Computed values

1. Hf$_3$Sr$_2$S$_8$ [C2/m, monoclinic], Se replacing S (site 2 of 3), 1/16 substitution: M05-2X calculated widest band gap in the vicinity of the Fermi level 4.943 eV, calculated highest occupied to lowest unoccupied eigenvalue gap 4.943 eV
2. Sr3SiO5 [I4/mcm], Ba substituting for Sr (8-fold site), 1 in 12: GW (G₀W₀@PBEsol) calculated widest band gap in the vicinity of the Fermi level 5.387 eV, calculated highest occupied to lowest unoccupied eigenvalue gap 5.387 eV
3. TlFeF6 [R-3]: HSE calculated widest band gap in the vicinity of the Fermi level 4.145 eV, calculated highest occupied to lowest unoccupied eigenvalue gap 4.145 eV, largest local magnetic moment (spin contribution) 4.357 μB
4. ZnMgO$_2$ [I-42d, tetragonal], Mn replacing Zn, doped at 1 in 8, biaxially strained by +0.75% in the (001) plane: DD-RSH-CAM (remark: doubtful) calculated widest band gap in the vicinity of the Fermi level 4.478 eV; vs experiment: Mg0.5Zn0.5O (alloy): band gap 4.5 eV (film)
5. InCa$_3$Na$_3$P$_4$ [P6$_3$mc, hexagonal], neutral P vacancy defect (4-fold site), 44-atom host supercell: HSE (remark: doubtful: the moment doesn't fit the electron count, so bands are partly filled on this k-mesh) calculated widest band gap in the vicinity of the Fermi level 1.697 eV, calculated highest occupied to lowest unoccupied eigenvalue gap 0.000 eV, total magnetization of the cell 0.502 μB, largest local magnetic moment (spin contribution) 0.012 μB
6. BiK$_3$As$_6$Se$_{12}$ [P-3, trigonal], neutral K vacancy defect (12-fold site), 44-atom host supercell: r²SCAN calculated widest band gap in the vicinity of the Fermi level 1.754 eV, calculated highest occupied to lowest unoccupied eigenvalue gap 0.000 eV
7. PtCuCaO$_4$ [Imma, orthorhombic]: PBEsol0 calculated widest band gap in the vicinity of the Fermi level 3.539 eV, calculated highest occupied to lowest unoccupied eigenvalue gap 3.539 eV, largest local magnetic moment (spin contribution) 0.702 μB
8. TlRbClBr [P4/mmm, tetragonal]: GGA-PBEsol calculated widest band gap in the vicinity of the Fermi level 2.635 eV, calculated highest occupied to lowest unoccupied eigenvalue gap 2.635 eV
9. Cs3Au2I [P4/mmm]: DD-RSH-CAM calculated widest band gap in the vicinity of the Fermi level 2.389 eV, calculated highest occupied to lowest unoccupied eigenvalue gap 2.389 eV
10. InZn$_2$AgS$_4$ [I-42m, tetragonal]: vdW-DF-C09 calculated widest band gap in the vicinity of the Fermi level 1.133 eV, calculated highest occupied to lowest unoccupied eigenvalue gap 1.133 eV; vs experiment: Ag0.5In0.5ZnS2 (alloy): optical gap 1.95 eV (solid solution of ZnS and AgInS2)
11. NiLa$_2$O$_4$ [Cmce, orthorhombic], Ba replacing La, dopant: Ba, 12.5%: HSE (remark: doubtful: the run may have ended in a false, metastable or unconverged electronic or spin state) calculated widest band gap in the vicinity of the Fermi level 0.766 eV, calculated highest occupied to lowest unoccupied eigenvalue gap 0.000 eV; vs experiment: undoped NiLa2O4 (Cmce): optical gap 4.0 eV (for charge-transfer excitations, at an unstated temperature)
12. Hg$_3$BeS$_4$ [P1, triclinic], Al replacing Hg (site 3 of 3), 1/12 substitution: r²SCAN calculated widest band gap in the vicinity of the Fermi level 0.844 eV, calculated highest occupied to lowest unoccupied eigenvalue gap 0.000 eV
13. LuSbI6 [C2], Se substituting for I (site 3 of 3), 1 in 24: r2SCAN+D3(BJ)-ATM calculated widest band gap in the vicinity of the Fermi level 2.335 eV, calculated highest occupied to lowest unoccupied eigenvalue gap 0.209 eV
14. ScAl2B3N6 [Cm], Zn substituting for Al (site 2 of 2), 1 in 6: RS-DDH calculated widest band gap in the vicinity of the Fermi level 2.763 eV, calculated highest occupied to lowest unoccupied eigenvalue gap 1.089 eV, total magnetization of the cell 1 μB, largest local magnetic moment (spin contribution) 0.211 μB
15. Ag2HgSnS2Se2 [Fmm2], As substituting for S, 12.5% As: HSE calculated widest band gap in the vicinity of the Fermi level 0.210 eV, calculated highest occupied to lowest unoccupied eigenvalue gap 0.000 eV
16. ZnTa2N4 [I41/amd], Cu substituting for Zn, 1 in 4: HSE calculated widest band gap in the vicinity of the Fermi level 0.311 eV, calculated highest occupied to lowest unoccupied eigenvalue gap 0.000 eV, total magnetization of the cell 1 μB, largest local magnetic moment (spin contribution) 0.456 μB